First-principles data

Within MEAM (force field), Cu3Au-type MnNi3 (under biaxial strain of +1% in the (111) plane) is found to have a V/N of 11 A^3/atom. When unstrained MnNi3 (Pm-3m) is measured, the volume is 11.60 Å³/atom (diffraction).
GeSi4C5 [R3m] was studied in PET-MAD-S 1.6 (machine-learned potential), where its V/N equals 11 A^3/atom.
Within RPBE, GePbCSn [P3m1] (under biaxial strain of +1.5% in the (0001) plane) is found to have a strain-induced change in total energy of 3.658 meV per atom and a direction-averaged in-plane stress σip (positive for tension) of 1.511 GPa.
MnTe2 [Pa-3] was studied in HSE, where its net magnetic moment μ equals 0.3 μ_B/atom.
Within mBJ, CdHfAs2O8 [I-4m2] (under biaxial strain of -2.4% in the (001) plane) is found to have a calculated Eg (direct) of 5.253 eV.
MgPb2Hg3S6 [P4/mmm] was studied in LDA (remark: doubtful: it includes the strain energy of another functional's geometry), where its enthalpy of formation equals -0.5 eV/atom.
Within LDA, In2GaAlO6 [P-6m2] (at 4 GPa) is found to have a volume change of -1.837 %.
Within LDA, LaYSc2O6 [P3m1] is found to have a calculated band gap of 3.2 eV.
CaLa2HfO6 [P21/c] was studied in LDA, where its crystal density equals 7.118 g/cm³, its mean distance to the closest neighbouring atom equals 2.137 angstrom, its unit cell dimension a equals 5.701 angstrom, its cell parameter along the b axis equals 5.919 angstrom, its c lattice constant equals 9.961 angstrom and its lattice angle β of the conventional cell equals 124.7 °.
Within GGA-PBEsol, L10 TiGa [P4/mmm] (+2.4% biaxial strain in the (001) plane) is found to have a lowest q = 0 optical phonon frequency ν_opt (minus sign if imaginary) of 200.4 cm^-1.
Fe2GaAs [P21] (under biaxial strain of +1% in the (001) plane) was studied in LDA, where its longest Ga bond length in the first coordination shell equals 2.868 angstrom and its (001) out-of-plane strain equals -0.955 %.
Within GGA-PBE, Pt3PdSi4 [Pm] (-1% uniaxial deformation along [100]) is found to have a unit cell dimension a of 5.591 angstrom, a cell parameter along the b axis of 3.607 angstrom, a c lattice constant of 6.044 angstrom, a crystal density of 10.95 g/cm³, a mean distance to the closest neighbouring atom of 2.438 angstrom and a shortest Si–neighbor distance in the first coordination shell of 2.428 angstrom.
FeCoNiPb [F-43m] was studied in PET-OMat-S (machine-learned potential), where its enthalpy of formation equals 0.3 eV/atom.
Within rev-vdW-DF2, FeNbS4 [P-6m2] is found to have a unit cell dimension a of 3.245 angstrom, a c lattice constant of 11.56 angstrom, a crystal density of 4.362 g/cm³, a mean distance to the closest neighbouring atom of 2.375 angstrom, a shortest S–neighbor distance in the first coordination shell of 2.290 angstrom and a longest S bond length in the first coordination shell of 2.460 angstrom.
Within GGA-PBEsol, Sc2GaAl3N6 [Cm] (+2% uniaxial deformation along [001]) is found to have a strain-induced change in total energy of 2.922 meV per atom and a σ (uniaxial, tension positive) of 4.078 GPa.
WMoN2 [Pmm2] (+1% uniaxial deformation along [100]) was studied in GGA-PBEsol, where its avg. Fermi velocity vF equals 5.384 10⁵ m/s.